Simulation summary

HSE06+D3 gives thorium disilicide (P6/mmm) an a-axis lattice constant of 4.045 Å and a c lattice constant of 4.101 Å. When it is measured, a = 4.136, c = 4.126 Å (AlB2 type, high-temperature phase).
HSE06 gives cubic scandia an a-axis lattice constant of 9.823 Å. In experiments on it, a = 9.846 Å (cubic C-type (bixbyite)).
evGW0 gives perovskite lanthanum rhodate (r²SCAN-relaxed geometry) a theoretical E_g^dir of 1.80 eV. In the lab, it shows a band gap of 1.6 eV (perovskite, approximate value).
HSE06, corrected for spin-orbit coupling predicts that YAu3 (Pmmn) has a formation energy from the elements of -0.72 eV atom⁻¹.
RPBE gives Ca3Al2Si3O12 (Ia-3d) a formation energy from the elements of -2.82 eV atom⁻¹. When it is measured, the formation enthalpy is -6632.8 kJ/mol (grossular, 298 K, calorimetry).
PET-OMATPES (a learned potential that was trained on r²SCAN), at its own relaxed structure and not DFT's gives D03 trimanganese silicide a volume of 11.2 Å³/atom. Experimentally, Mn3Si (Fm-3m) has a volume of 11.67 Å³/atom (diffraction).
PBEsol predicts that rock-salt samarium monotelluride (Fm-3m) (4f in valence) has an isotropic shear modulus of 26.3 GPa, a polycrystalline elastic modulus E of 65.4 GPa, an orientation-averaged Poisson's ratio of 0.241, a c11 of 120 GPa, a c12 of 3.0 GPa and a c13 of 3.0 GPa.
vdW-DF2 predicts that monoclinic copper germanium sulfide has a formation energy from the elements of -0.39 eV atom⁻¹. As measured, it has a formation enthalpy of -226 kJ/mol, or -0.39 eV/atom (298 K, EMF).
LAK predicts that cubic aluminum antimonide has a theoretical energy gap of 1.65 eV. As measured, it has a band gap of 1.6 eV (zincblende, 0 K).
PBE gives K2AgIn3Se6 (C2/c) a formation energy from the elements of -0.76 eV atom⁻¹.
LAK gives Pb2Nb2O3(SeO3)4 (C2/c) a theoretical energy gap of 3.14 eV. As measured, Pb2Nb2O3(SeO3)4 (monoclinic) has a band gap of 3.15 eV.
PBE0 predicts that orthorhombic germanium selenide has a formation energy from the elements of -0.21 eV atom⁻¹. As measured, it has a formation enthalpy of -50.3 kJ/mol (298.15 K, fluorine combustion calorimetry).
optB88-vdW gives ReSi (P213) an a-axis lattice constant of 4.815 Å. As measured, it has a = 4.775 Å (FeSi type).
vdW-DF2 predicts that cuprostibite (dicopper antimonide) has an a-axis lattice constant of 4.220 Å and a c lattice constant of 6.377 Å. Experiment gives it a = 3.99, c = 6.09 Å (Cu2Sb type).
r²SCAN+rVV10 gives Ce15B8N25 (R-3c) a net magnetic moment μ of 0.10 μ_B/atom.
r2SCAN predicts that sodium chlorate (P213) has an isotropic shear modulus of 16.4 GPa, a polycrystalline elastic modulus E of 41.8 GPa, an orientation-averaged Poisson's ratio of 0.276, a c11 of 60.7 GPa, a c12 of 16.4 GPa and a c13 of 16.4 GPa. Experiment gives NaClO3 (P213) a shear modulus of 13.8 GPa (cubic, 298 K, Hill average of single-crystal constants, ultrasonic pulse), a Poisson's ratio of 0.271 (cubic, 298 K, Hill average of single-crystal constants, ultrasonic pulse), a C11 of 49.2 GPa (cubic, single crystal, 298 K) and a C12 of 14.1 GPa (single crystal, 293 K, ultrasonic).
r²SCAN0 gives zinc-blende cadmium telluride a theoretical E_g^dir of 2.44 eV. When it is measured, the band gap is 1.45 eV (cubic).
HSE06+D3 gives xenotime ytterbium phosphate a volume of 11.4 Å³/atom. Experiment gives it a volume of 11.52 Å³/atom (diffraction).
TASK gives nickel phosphorus trisulfide (C2/m) (using the r2SCAN-rVV10 relaxed structure) a theoretical energy gap of 1.57 eV. In the lab, it shows a band gap of 1.8 eV (monoclinic layered, single crystal, spectroscopic ellipsometry).
PBE predicts that ZrIrSn (P-62c) has a formation energy from the elements of -0.74 eV atom⁻¹.
r2SCAN gives FeB-type hafnium monosilicide a formation energy from the elements of -0.86 eV atom⁻¹. In experiments on it, the formation enthalpy is -142 kJ/mol (298 K).
revPBE gives szomolnokite (FeSO4·H2O) an a-axis lattice constant of 7.060 Å, a cell length b of 7.960 Å, a c lattice constant of 7.896 Å and an angle β between lattice vectors a and c of 114.41 deg. In the lab, FeSO4·H2O (C2/c) shows a = 7.086, b = 7.554, c = 7.78 Å (monoclinic kieserite type (alpha), single crystal, 293 K, C2/c setting, single-crystal XRD, on the paper's own axes).
rVV10 predicts that bcc vanadium has a c33 of 265 GPa, a c44 of 28.4 GPa and a c66 of 28.4 GPa. In the lab, it shows a C44 of 43 GPa (bcc, single crystal, 300 K, adiabatic).
MS2 gives K2FeGe3Se8 (P21) an a-axis lattice constant of 7.445 Å, a cell length b of 12.651 Å, a c lattice constant of 17.607 Å and an angle β between lattice vectors a and c of 97.01 deg.
RPBE predicts that lawrencite (ferrous chloride) has a net magnetic moment μ of 1.33 μ_B/atom. When it is measured, the saturation moment per atom is 1.467 μB (single crystal, in a saturating field, 4.2 K, saturation magnetisation above the metamagnetic transition).
r²SCAN0 predicts that tungsten tetrachloride (C2/m) has a theoretical E_g^dir of 2.29 eV.
G0W0@r²SCAN gives KAg2PS4 (I-42m) (r²SCAN-relaxed geometry) a theoretical energy gap of 2.48 eV. When it is measured, the optical gap is 2.92 eV (at an unstated temperature, from a Tauc plot).
PBE0 predicts that Pb5S2I6 (C2/m) (using the r2SCAN-rVV10 relaxed structure) has a theoretical E_g^dir of 3.10 eV. In the lab, it shows an optical gap of 2.0 eV (approximate value, reflection spectra).
AM05 gives CsCl-type TmCd a bulk modulus of 67 GPa.
PBE gives FeB-type manganese monoboride (Pnma) a volume of 8.3 Å³/atom. In the lab, it shows a volume of 8.58 Å³/atom (diffraction).
HSEsol gives ScPd (Pm-3m) an a-axis lattice constant of 3.269 Å. In the lab, ScPd (Pm-3m) shows a = 3.283 Å (experimental lattice constant quoted from earlier work).
LC-ωPBE gives KAsSe2 (Cc) (on the r2SCAN+rVV10 structure) a theoretical E_g^dir of 6.91 eV.